Computed values

Formula; Space group; System; Theory; Remark; Top optical phonon [cm-1]; experiment
hexagonal MnCoGe; P63/mmc; +2.4% biaxial strain in the (10-10) plane; HSE06 hybrid DFT; without LO-TO splitting; 254; -
K2CaCdSb2; P-4m2; +1.2% uniaxial strain along [100]; DFT (PBEsol); without LO-TO splitting; 208; -
MgZn3Se4; R3m; on the lattice of CdZn3Se4; DFT (PBEsol); without LO-TO splitting; 308; -
Y3SbSe2; Immm; on the lattice of Y3SbTe2; DFT (PBEsol); without LO-TO splitting; 184; -
CuGePTe; R3m; -; WC; without LO-TO splitting; 361; -
AgIr7; P4/mmm; -1.5% biaxial strain in the (110) plane; DFT (PBEsol); without LO-TO splitting; 220; -
Cs2PbBr6; Fm-3m; -; r2SCAN meta-GGA; without LO-TO splitting; 169; -
Sr6Te2S3Se; C2; -; DFT (PBEsol); without LO-TO splitting; 225; -
ZrCr2Mn; F-43m; on the lattice of TiCr2Mn; r2SCAN meta-GGA; "doubtful; without LO-TO splitting"; 310; -
boron monoselenide (BSe); R-3m; +0.8% biaxial strain in the (0001) plane; rev-vdW-DF2; without LO-TO splitting; 1027; -
Sc2Co; I4/mcm; -; HSE06 hybrid DFT; without LO-TO splitting; 259; -
InAlS3; Cc; -; DFT (PBEsol); without LO-TO splitting; 487; -
PbB2SnO6; R-3; -; HSE06 hybrid DFT; without LO-TO splitting; 1252; -
Sr2ZnO3; Immm; -; rigid-ion Morse (force field); without LO-TO splitting; 597; -
ScSbO4; Cmmm; -1.6% uniaxial strain along [010]; DFT (PBEsol); without LO-TO splitting; 763; -
Ti8Fe2ZnCd; I4/mmm; +1.5% uniaxial strain along [001]; r2SCAN meta-GGA; without LO-TO splitting; 340; -
ordered Si0.5Ge0.5; R-3m; +1% biaxial strain in the (11-20) plane; r2SCAN meta-GGA; without LO-TO splitting; 485; Si0.5Ge0.5 (diamond-type random alloy, Fd-3m): highest zone-centre phonon 490 cm⁻¹ (film, 300 K, Raman scattering)
MoCo2; Immm; +2% biaxial strain in the (001) plane; r2SCAN meta-GGA; without LO-TO splitting; 256; -
PbSn4O9; C2; -; MACE-MPA-0 (machine-learned potential); without LO-TO splitting; 739; -
Ti2HfMoC4; P2/m; -; PET-MAD-S 1.6 (machine-learned potential); without LO-TO splitting; 724; -
Zr2SSeTe2; P3m1; at 0.5 GPa; HSE06+D3(BJ); without LO-TO splitting; 309; -
Fr2Cs3NaH6; Cm; -; r2SCAN meta-GGA; without LO-TO splitting; 767; -
Sc4Al3N7; R3m; -; r2SCAN meta-GGA; without LO-TO splitting; 762; -
CuAu-ordered CuInS2; P-4m2; +1.5% biaxial strain in the (110) plane; SevenNet-l3i5+D3(BJ) (machine-learned potential); without LO-TO splitting; 298; unstrained CuInS2 (I-42d): highest zone-centre phonon 328 cm⁻¹ (infrared spectroscopy)
KNa2As; Fm-3m; -; DFT (PBEsol); without LO-TO splitting; 161; -
CrIrTe; Cmcm; -; rVV10; without LO-TO splitting; 323; -
MgCdZnTe3; R3m; -; DFT-LDA; without LO-TO splitting; 274; -
As5P3; P3m1; +2% uniaxial strain along [11-20]; rVV10; without LO-TO splitting; 369; -
ZrSn2S3Se3; P3m1; -; r²SCAN+D3(BJ); without LO-TO splitting; 343; -
Pt4AgTiCu4; Pmmm; -4.5% biaxial strain in the (100) plane; CHGNet 0.3.0 (machine-learned potential); without LO-TO splitting; 204; -
HfZrMoZn; P4mm; -; HSE06 hybrid DFT; without LO-TO splitting; 222; -
molybdenum disilicide (MoSi2); P4/mmm; on the lattice of FeSi2; SevenNet-l3i5 (machine-learned potential); without LO-TO splitting; 695; unstrained MoSi2 (I4/mmm): highest zone-centre phonon 440 cm⁻¹ (Raman scattering)